First-principles data

We ran GGA-PBE on Ba$_{2}$PbMnO$_{6}$ (Fm$\bar{3}$m) and found that its incompressibility is 123 GPa.

When ZrTiPb (I4/mmm) is calculated with r2SCAN meta-GGA, the average volume per atom is 21.9 Å3/atom.

When Be$_{3}$P$_{2}$ (I$\bar{4}$2d) is calculated with BEEF-vdW, the crystal density is 2.25 g/cm³. Measurements on Be3P2 (cubic, anti-Mn2O3 type, Ia-3) find a density of 2.25 g/cm³ (298 K).

When Cs$_{2}$ThCl$_{6}$ (P$\bar{3}$m1) is calculated with DD-r2SCANH with spin-orbit coupling, the calculated band-gap energy is 8.33 eV.

We ran r2SCAN meta-GGA on Eu$_{3}$Ga$_{2}$ (C2/c) and found that its crystal density is 6.93 g/cm³, its energy relative to competing phases is -19 meV per atom, its cohesive energy is 2.91 eV atom⁻¹ and its DOS at the Fermi level is 0.87 per eV per atom.

We ran r2SCAN+U on Co$_{4}$Fe$_{5}$Ge$_{3}$O$_{16}$ (Cm) and found that its E$_{f}$ is -1.62 eV atom⁻¹.

When Eu2In (Pnma) is calculated with GGA-PBE, the E$_{f}$ is -0.39 eV atom⁻¹.

We ran r2SCAN+U on Fe$_{3}$TiO$_{6}$ (P1) and found that its E$_{f}$ is -2.13 eV atom⁻¹.

When Pb$_{3}$(PO$_{4}$)$_{2}$ (Cm) is calculated with r2SCAN+rVV10, the net spin moment is 0.00 μB per atom.

We ran GGA-PBE on BaLa2FeO5 (I4/mcm) and found that its crystal density is 6.51 g/cm³, its cohesive energy is 6.10 eV atom⁻¹ and its DOS at the Fermi level is 0.28 per eV per atom.

We ran GGA-PBE on AgBa2O2Cl (R-3m) and found that its crystal density is 4.69 g/cm³, its energy relative to competing phases is -43 meV per atom and its cohesive energy is 4.40 eV atom⁻¹.

We ran HSEsol on AgTaSe$_{2}$ (P6$_{3}$/mmc) and found that its calculated minimum direct band gap is 0.75 eV, its crystal density is 9.70 g/cm³ and its energy relative to competing phases is 121 meV per atom.

We ran GGA-PBE on Os$_{2}$Be (I4/mmm) and found that its E$_{f}$ is -0.11 eV atom⁻¹.

We ran r2SCAN meta-GGA on Bi2MoO6 (Cmce) and found that its average volume per atom is 13.4 Å3/atom. In experiments on Bi2MoO6 (Pca21), the volume is 13.62 Å³/atom (diffraction).

When Be$_{2}$B$_{2}$O$_{5}$ (C2/c) is calculated with HSE06 hybrid DFT, the calculated minimum direct band gap is 8.46 eV.

We ran r2SCAN with independent particles and HSE06's gap, at long wavelengths on SrCa$_{2}$H$_{4}$Te (P4/mmm) (gap: HSE06, wavelength: 589, thickness: 500) and found that its zero-frequency IPA refractive index n(0) is 2.21 and its IPA birefringence Δn(0) in the static limit is 0.013.